Computed values

In experiments on bulk PbTe (Fm-3m), the band gap is 0.32 eV (298 K). We ran HSE06@PBE on the (001) rock-salt PbTe surface in Fm-3m, #225 (film thickness 12.9 Å) and found that its computed E_gap is 1.42 eV.

As measured, bulk Cu (Fm-3m) has a band gap of 0 eV (a metal, no gap). When the (001) surface of Cu in Fm-3m (3.6 Å film) is calculated with r2SCAN, the computed E_gap is 0.00 eV.

We ran PBE+D3(BJ) on an isolated sheet of monoclinic ordered Hf0.5Zr0.5SSe in Cm, #8 (thickness of 3 layers) and found that its computed E_gap is 0.50 eV.

We ran r2SCAN on an isolated sheet of monoclinic NbYSe4 in P2/m, #10 (thickness of 3 layers) and found that its computed E_gap is 0.00 eV.

We ran PBEsol on the (11-20) rhombohedral ordered Cd0.5Zn0.5O surface in R3m, #160 (film thickness 8.4 Å) and found that its computed E_gap is 0.76 eV.

We ran LDA on the (11-20) rhombohedral ordered Ga0.5Al0.5Sb surface in R3m, #160 (film thickness 6.6 Å) (remark: doubtful: the gap is so narrow that the bands may be crossed or inverted) and found that its computed E_gap is 0.06 eV.

Experiment gives Bi2Te2S (R-3m) a band gap of 0.22 eV (polycrystal, from the Seebeck coefficient against temperature). We ran HSE06@PBE on Bi2Te2S in R3m and found that its computed E_gap is 0.96 eV.

When InGaTe2 in R-3m is calculated with MS2, the computed E_gap is 0.00 eV.

When rhombohedral LuRbSe2 in R-3m, #166 is calculated with PBE+D3(BJ), the computed E_gap is 1.88 eV.

We ran PBE on SiGe3O8 in P3 and found that its computed E_gap is 3.28 eV.

When rhombohedral Sn2CdCuO6 in R3, #146 is calculated with HSE06, the computed E_gap is 0.00 eV.

In the lab, CuSbSe2 (Pnma) shows an optical gap of 1.05 eV (orthorhombic, single crystal, solvothermally grown). We ran HSE06 on příbramite (CuSbSe2) in Pnma, #62 and found that its computed E_gap is 1.26 eV.

We ran PBE on an isolated sheet of ordered BiSbSe0.5Te0.5S2 and found that its computed E_gap is 0.74 eV.

When an isolated sheet of monoclinic ordered Sn0.5Ge0.5Se0.75Te0.25 in Pm, #6 (thickness of 2 layers) is calculated with GLLB-SC, the computed E_gap is 0.83 eV.

Measurements on bulk FeTe2 (Pnnm) find a band gap of 0.92 eV (thermal gap). When the (010) surface of marcasite FeTe2 in Pnnm (15.6 Å film) is calculated with r2SCAN (remark: doubtful), the computed E_gap is 0.00 eV.

Experimentally, GaCuSeTe (I-42d) has a band gap of 1.4 eV (film, optical transmittance and reflectance). We ran PBEsol on the (010) monoclinic GaCuSeTe surface in Cc, #9 (film thickness 4.1 Å) and found that its computed E_gap is 1.52 eV.

When the (110) full-Heusler Ni2MnSb surface (film thickness 6.3 Å) is calculated with RPBE, the computed E_gap is 0.00 eV.

We ran HSE06@PBE on monoclinic ordered Hf0.5Zr0.5Si0.5Ge0.5O4 in Pm, #6 and found that its computed E_gap is 5.59 eV.

When rhombohedral PtRb2Cl3Br3 in R3m, #160 is calculated with AM05, the computed E_gap is 1.58 eV.

In experiments on AlP (phase not stated), the band gap is 2.45 eV (approximate). When wurtzite AlP is calculated with AM05, the computed E_gap is 1.88 eV.

Experiment gives BN (P-6m2) an optical gap of 6.15 eV (nanostructure, 1 layer, 4 K, deep-UV reflectance contrast). We ran PBEsol on an isolated sheet of hexagonal BN in P-6m2, #187 (thickness of 4 layers) and found that its computed E_gap is 4.25 eV.

We ran PBE on the (100) monoclinic ordered Ga0.2Al0.8N surface in C2/m, #12 (film thickness 12.6 Å) and found that its computed E_gap is 0.00 eV.

When W2Mo3 in C2/m is calculated with WC, the computed E_gap is 0.00 eV.

We ran rSCAN on orthorhombic NiPdGeSi in Pmn21, #31 and found that its computed E_gap is 0.00 eV.

As measured, bulk SiO2 (phase not stated) has a band gap of 9.0 eV (300 K). We ran HSE06@PBE on the (110) surface of orthorhombic tridymite (SiO2) in C2221 (13.2 Å film) and found that its computed E_gap is 3.48 eV.

When the (11-20) trigonal In3PAsSb surface in P3m1, #156 (film thickness 6.6 Å) is calculated with HSEsol, the computed E_gap is 1.03 eV.

In experiments on Zn0.75Cd0.25O (alloy, P63mc), the band gap is 2.46 eV (film, near-band-edge luminescence). When cubic ordered Zn0.75Cd0.25O in P-43m, #215 is calculated with r2SCAN, the computed E_gap is 0.69 eV.

We ran r2SCAN on a slab cut parallel to the (110) plane of TiO2 (t ≈ 10 Å, outermost O atoms replaced with Se) and found that its computed E_gap is 0.00 eV.

We ran GW (G0W0 from PBE) on orthorhombic B3P2N in Cmc21, #36 and found that its computed E_gap is 2.49 eV.

When the (111) cubic Cs2SeBr6 surface in Fm-3m, #225 (film thickness 12.3 Å) is calculated with HSE06@PBE, the computed E_gap is 2.87 eV.

As measured, GaP (phase not stated) has a band gap of 2.26 eV (indirect, p-type). We ran r2SCAN on the (0001) rhombohedral GaP surface in R-3m, #166 (film thickness 6.4 Å) and found that its computed E_gap is 2.22 eV.

We ran PBEsol on tetragonal Co12WNbTa2 in I4/mmm, #139 and found that its computed E_gap is 0.00 eV.